Formula	Space group	Case	Method	Computed bandgap energy [eV]	lab value
monoclinic LiCrS₂	C2/m, #12	-0.8% biaxial strain in the (001) plane	HSE06 hybrid DFT	2.07	-
MgGeN2	P3m1	-	GW (G0W0 from PBE)	1.31	MgGeN2 (Pna21): band gap = 4.28 eV (film, optical transmittance)